Simulation summary

crystal & symmetry & method & remark & computed E_gap [eV] & measured \\
\hline
Pu3B2N4 & Immm & HSE06 & - & 0.00 & - \\
tetragonal AgAu9Cr2 & #123 & r2SCAN & - & 0.00 & - \\
Fr4As2S5 & Cm & r2SCAN+rVV10 & - & 2.32 & - \\
BaAgPuO5 & C2/c & r2SCAN & - & 1.17 & - \\
hexagonal CuErGe & #186 & HSE06 & 4f levels left out & 0.00 & - \\
monoclinic AgGdO8W2 & #12 & HSE06 & - & 4.49 & - \\
tetragonal AsInPd5 & #123 & HSE06 & - & 0.00 & - \\
orthorhombic CeF2I2O6 & #33 & HSE06 & - & 2.83 & - \\
triclinic As2Ba2O7 & #2 & HSE06 & - & 5.59 & - \\
triclinic C9H11BrN2O3 & #2 & HSE06 & - & 4.25 & - \\
trigonal GeI2La2 & #164 & HSE06 & - & 0.65 & - \\
SrTaO2N & Cc & r2SCAN & - & 1.66 & SrTaO2N (alloy, I4/mcm): band gap = 2.16 eV (diffuse reflectance) \\
monoclinic BaN4NdRe & #11 & HSE06 & 4f levels left out & 3.15 & - \\
tetragonal Cu3Ga4La2Sn & #115 & r2SCAN & - & 0.00 & - \\
GaSbTe2 & R-3m & HSE06 & - & 0.00 & - \\
orthorhombic Ag2K2Te4Ti & #21 & HSE06 & - & 1.38 & - \\
orthorhombic H2InRb & #62 & HSE06 & - & 2.00 & - \\
Sr2Mg(BO3)2 & C2/m & HSE06 & - & 6.52 & optical gap = 7.21 eV (single crystal, UV cut-off edge in transmission) \\
monoclinic C9H12N2O5 & #5 & r2SCAN+rVV10 & - & 2.97 & - \\
monoclinic CI2N2Sr2 & #12 & r2SCAN+rVV10 & - & 4.41 & - \\
Sr2InN & P21/m & r2SCAN+rVV10 & - & 0.00 & - \\
monoclinic Mo3Ti4 & #12 & r2SCAN & - & 0.00 & - \\
C15H10BrFO & P-1 & HSE06 & - & 2.94 & - \\
triclinic AlH2KMg3O12Si3 & #1 & HSE06 & - & 6.13 & - \\